{"compound": "SrHgO2", "space_group": "R-3m", "method": "r²SCAN", "mean atomic volume [Å³/atom]": 20, "lab value": "SrHgO2 (P3221): volume = 20.14 Å³/atom (diffraction)"}